Computed values

When TeSO5 [Cc] is calculated with r²SCAN+rVV10, the computed smallest direct band-gap energy E_g,dir is 4.35 eV. When Bi2Te3 (R-3m) is measured, the smallest direct gap is 0.18 eV. When rhombohedral Bi2Te3 [R-3m] is calculated with optB86b-vdW, the computed smallest direct band-gap energy E_g,dir is 0.34 eV. When CsCo2VS6 [Cm] is calculated with HSE, the computed smallest direct band-gap energy E_g,dir is 1.14 eV. We ran HSE on TiPO3N [Ama2] and found that its computed smallest direct band-gap energy E_g,dir is 3.07 eV. We ran HSE on Ca2BeN2 [I4/mmm] and found that its computed smallest direct band-gap energy E_g,dir is 2.08 eV. When ThTe2Br2 [P-1] is calculated with HSE, the computed smallest direct band-gap energy E_g,dir is 2.01 eV. When Y2CBr2 [P-3m1] is calculated with HSE, the computed smallest direct band-gap energy E_g,dir is 1.64 eV. When Li3WO4 [P-1] is calculated with r²SCAN, the computed smallest direct band-gap energy E_g,dir is 1.26 eV. We ran HSE on CaGe2O5 [P-1] and found that its computed smallest direct band-gap energy E_g,dir is 4.66 eV. We ran HSE on NaNH2 [Amm2] and found that its computed smallest direct band-gap energy E_g,dir is 4.14 eV. We ran HSE on GeBr2 [R-3m] and found that its computed smallest direct band-gap energy E_g,dir is 3.00 eV. When Sr3HgTa2O9 [P-3m1] is calculated with HSE, the computed smallest direct band-gap energy E_g,dir is 4.86 eV. We ran HSE on elpasolite Cs2NaScBr6 and found that its computed smallest direct band-gap energy E_g,dir is 4.54 eV. When Li2MgSnS4 [I-4] is calculated with HSE, the computed smallest direct band-gap energy E_g,dir is 3.62 eV. We ran HSE on AgAuI2 [C2] and found that its computed smallest direct band-gap energy E_g,dir is 2.98 eV. We ran HSE on Ca(N3)2 [Fddd] and found that its computed smallest direct band-gap energy E_g,dir is 4.80 eV. When NaCa4Al3O9 [R-3] is calculated with HSE, the computed smallest direct band-gap energy E_g,dir is 4.60 eV. When NaLiCo2S4 [P-3m1] is calculated with r²SCANh, the computed smallest direct band-gap energy E_g,dir is 2.36 eV and the density is 3.79 g/cc. We ran HSE on SrGeS2 [P21/c] and found that its computed smallest direct band-gap energy E_g,dir is 2.36 eV. Experiment gives MgF2 (P42/mnm) a band gap of 12.4 eV (reflectance). We ran HSE on MgF2 [I41/amd] and found that its computed smallest direct band-gap energy E_g,dir is 9.86 eV. Experimentally, BaCd2P2 (P-3m1) has a band gap of 1.46 eV (powder, photoluminescence). We ran HSE on BaCd2P2 [P-3m1] and found that its computed smallest direct band-gap energy E_g,dir is 1.49 eV, its density is 5.49 g/cc and its formation energy ΔE_cp relative to the most competing phases is -89 meV per atom. In experiments on ZnSe (F-43m), the band gap is 2.6 eV (cubic). When zinc-blende ZnSe [F-43m] is calculated with HSE, the computed smallest direct band-gap energy E_g,dir is 2.48 eV. We ran r²SCAN+U on CdNiO2 [R-3m] and found that its computed smallest direct band-gap energy E_g,dir is 1.12 eV. We ran HSE on Sr2VO4(OH) [P21/c] and found that its computed smallest direct band-gap energy E_g,dir is 5.50 eV.